Simulation summary

Formula  Space group  Case  Functional  Remark  Volume [Å³ per atom]  measured
Ga3AlAs3P  Amm2  -  PET-OMAD-S+D3(BJ) (machine-learned potential)  -  21.5  -
YSc3InN5  Cm  +1% biaxial strain parallel to (010)  DFT-PBEsol  -  12.3  -
MgScInC  P-6m2  -  DFT-r2SCAN  -  18.8  -
SbFeNi2O6  R3  +1% biaxial strain parallel to (0001)  DFT-PBE  -  10.5  -
PbGe  F-43m  -  DFT-PBEsol  -  31.6  -
CrCdSTe  P3m1  uniaxially strained by +1% along [1-100]  DFT-PBEsol  -  21.1  -
B2 AlNi  Pm-3m  -  SCAN  -  11.5  volume 11.96 Å³/atom (diffraction)
Nb3WSi2  C2  -  DFT-PBE  -  15.9  -
ZrSi3C4  P3m1  -  DFT-r2SCAN  -  11.8  -
Cs2Pb2Cl3Br3  Pmm2  -  DFT-PBEsol  -  38.1  -
α-BFO  -  -  MACE-MPA-0 (machine-learned potential)  -  13.1  volume 12.46 Å³/atom (298 K, diffraction)
GeSiCSn  P3m1  -  DFT-PBEsol  -  19.1  -
Ti3MoCN3  Amm2  -  GFN1-xTB (tight binding)  -  9.4  -
HfZr3O8  P-4m2  +1.6% biaxial strain in the (110) plane  DFT-PBEsol  -  11.3  -
BaSrHf2O6  P4/mmm  -  PET-MAD-S 1.6 (machine-learned potential)  -  14.2  -
CuGaOTe  P3m1  at 4.5 GPa  PBE+U  -  18.0  -
luzonite-type In0.75Ga0.25As  P-43m  -  DFT-r2SCAN  -  27.0  -
Rb3Ca2Cl7  I4/mmm  -  DFT-PBEsol  -  31.5  -
Al2B3N5  Cm  -1.5% biaxial strain parallel to (001)  DFT-PBE  -  8.7  -
Co2PdGe  Fm-3m  -  DFT-r2SCAN  doubtful  12.6  -
SnMgO2  Pm  -  DFT-PBE  -  17.1  -
Ti2Fe4GeC  R-3m  -  PET-OMat-S (machine-learned potential)  -  11.0  -
Co6Al2C  P4/mmm  -  MACE-MPA-0 (machine-learned potential)  -  10.7  -
Mn2CoNi  Pmmm  -0.5% biaxial strain parallel to (001)  DFT-PBEsol  -  10.5  -
FePdNi6  P4/mmm  +3% biaxial strain parallel to (001)  DFT-PBEsol  -  11.3  -
SrIr2  Fd-3m  +1% biaxial strain in the (001) plane  MACE-MPA-0 (machine-learned potential)  -  19.6  -
ordered Ge1.5Si1.5N4  Pm  uniaxially strained by +0.75% along [100]  DFT-PBEsol  -  11.4  -
ZnSnN2 (zinc tin nitride)  R3m  -  PET-MAD-S 1.6+D3(BJ) (machine-learned potential)  -  13.4  -
HgCdSTe  R3m  -0.75% biaxial strain parallel to (10-10)  PET-OMAD-S (machine-learned potential)  -  29.3  -
ordered Hf0.5Ti0.5O2  P-4m2  at 12 GPa  DFT-PBE  -  10.0  -
HfSnO4  Cmmm  uniaxially strained by +2% along [100]  PET-MAD-S 1.6 (machine-learned potential)  -  12.5  -
Hf2MoN3  Immm  -  DFT-PBE  -  11.3  -